{"compound": "Na3VO4", "space_group": "Pmn21", "system": "(010) surface", "method": "HSE06, as a correction to r2SCAN+rVV10", "remark": "about 0.4 eV less on a face of like energy", "ionisation energy by HSE06 [eV]": 6.28, "electron affinity by HSE06 at the most stable face [eV]": 0.52}
{"compound": "NiGe2", "space_group": "Cmce", "method": "r²SCAN", "volume [Å³/atom]": 15}
{"compound": "tetragonal YCu4Si3", "space_group": "P4/mmm, tetragonal", "method": "r²SCAN", "root-mean-square Fermi velocity [10⁵ m/s]": 8.37, "plasma frequency along a [eV]": 6.40, "plasma frequency along b [eV]": 6.40, "plasma frequency along c [eV]": 5.27}
{"compound": "Tb2AgZn", "space_group": "P4/mmm", "system": "(110) surface", "method": "r2SCAN+rVV10", "surface energy [J/m2]": 1.3}
{"compound": "tetragonal ordered Sn0.25Ge0.75(1 1 0) surface", "space_group": "P-4m2, tetragonal", "method": "r²SCAN", "surface energy [J/m2]": 0.9}
{"compound": "orthorhombic scandium monocarbide(1 1 1) surface", "space_group": "Pnma, orthorhombic", "method": "PBEsol", "surface energy [J/m2]": 1.8}
{"compound": "orthorhombic InWO4", "space_group": "Cmmm, orthorhombic", "method": "r²SCAN", "remark": "the magnetic order is undecided", "largest atomic moment [μB]": 0.43, "magnetisation [T]": 0.16, "lead of parallel spins over the best other order [meV per magnetic atom]": 0.0}
{"compound": "monoclinic RbInSb", "space_group": "C2/m, monoclinic", "method": "r2SCAN+rVV10", "volume [Å³/atom]": 35}
{"compound": "triclinic Fe9O10", "space_group": "P-1, triclinic", "method": "r2SCAN+U", "density [g/cm³]": 5.55, "energy above competing phases [meV/atom]": 42}
{"compound": "Ag3Sb4Te8", "space_group": "C2/m", "method": "r2SCAN+rVV10", "energy of the cheapest swap of two unlike atoms [eV]": -0.46}
{"compound": "triclinic PdCd7Si8As4P12", "space_group": "P1, triclinic", "method": "r2SCANh", "energy of formation [eV/atom]": -0.3}
{"compound": "triclinic Pt3Zr(SO4)4", "space_group": "P1, triclinic", "method": "r²SCAN", "density [g/cm³]": 5.77, "energy above competing phases [meV/atom]": 208, "cohesive energy [eV/atom]": 4.52}
{"compound": "Ti2SiC MAX phase(10-10) surface", "method": "r²SCAN", "adsorption energy of H by r2SCAN [eV]": -0.12}
{"compound": "rhombohedral ordered Mg0.5Zn0.5Te0.5Se0.5", "space_group": "R3m, rhombohedral", "method": "HSE06+D3", "energy of formation [eV/atom]": -0.9}
{"compound": "rhombohedral NaCSO3F3", "space_group": "R-3, rhombohedral", "method": "r2SCAN+rVV10", "shear modulus [GPa]": 10, "Young's modulus [GPa]": 26}
{"compound": "monoclinic MnPt5", "space_group": "C2/m, monoclinic", "method": "r²SCAN", "density [g/cm³]": 18.84, "cohesive energy [eV/atom]": 5.59, "states at Fermi level [per eV per atom]": 1.051}
{"compound": "HfTiN2", "space_group": "P4/mmm", "system": "(001) surface", "method": "r²SCAN", "surface energy [J/m2]": 1.6}
{"compound": "tetragonal RuIn2", "space_group": "P4/mmm, tetragonal", "method": "r²SCAN", "volume [Å³/atom]": 21}
{"compound": "hexagonal HoAuIn", "space_group": "P-62m, hexagonal", "method": "PBEsol", "volume [Å³/atom]": 22, "observed": "volume = 22.02 Å³/atom (diffraction)"}
{"compound": "Lu8Bi7SbO32", "space_group": "C2", "method": "r2SCANh", "volume [Å³/atom]": 12}
{"compound": "tetragonal ScHf2Ir3", "space_group": "P4/mmm, tetragonal", "method": "r²SCAN", "shear modulus [GPa]": 77, "Young's modulus [GPa]": 203}
{"compound": "LiFe2F6", "space_group": "P42nm", "method": "r2SCAN+U", "density [g/cm³]": 3.82, "energy above competing phases [meV/atom]": -6}
{"compound": "tetragonal Fe2Al3(0 0 1) surface", "space_group": "I4/mmm, tetragonal", "method": "RPBE", "adsorption energy of H by RPBE [eV]": -0.03}
{"compound": "ZrO2", "space_group": "P42/nmc", "method": "r2SCAN+rVV10", "theoretical band gap [eV]": 4.6, "observed": "band gap = 5.8 eV (tetragonal)"}
{"compound": "orthorhombic Al4SnO7", "space_group": "Pmn21, orthorhombic", "system": "Na_Sn", "method": "r2SCAN, against HSE06's band edges", "defect's acceptor level, above the valence-band top [eV]": 0.88, "defect's deepest level, from the nearer band edge [eV]": 0.88}
{"compound": "rhombohedral Co15Sn(CO3)16", "space_group": "R-3, rhombohedral", "system": "gap: HSE06, wavelength: 589, thickness: 500", "method": "r2SCAN+U with independent particles and HSE06's gap, where absorption reaches 1 per μm", "remark": "by direct transitions alone, 0.13 eV above the indirect gap", "photon energy at which absorption reaches 1 per μm [eV]": 3.39}
{"compound": "orthorhombic Mn3Fe5", "space_group": "Cmmm, orthorhombic", "method": "r²SCAN", "net moment [μB/atom]": 2.0}
{"compound": "monoclinic Zn15MoO16", "space_group": "Cm, monoclinic", "method": "r²SCAN", "energy of formation [eV/atom]": -1.5}
{"compound": "orthorhombic Mg2ZnTe3", "space_group": "Cmc21, orthorhombic", "method": "G0W0 from r2SCAN", "theoretical band gap by G0W0 [eV]": 3.63}
{"compound": "monoclinic SrYScTe4", "space_group": "P2/m, monoclinic", "method": "r²SCAN", "net moment [μB/atom]": 0.0}
{"compound": "TaIr8As23", "space_group": "Pm", "method": "HSE06", "theoretical band gap [eV]": 0.9}
{"compound": "NaPd3S4", "space_group": "Pm-3n", "method": "r²SCAN", "net moment [μB/atom]": 0.0}